Ba6Nd2Ti4O17 (P63/mmc): calculated and measured properties

Volume
- calculated, r²SCAN: 16.27 Å³/atom
- lab: 16.05 Å³/atom (diffraction)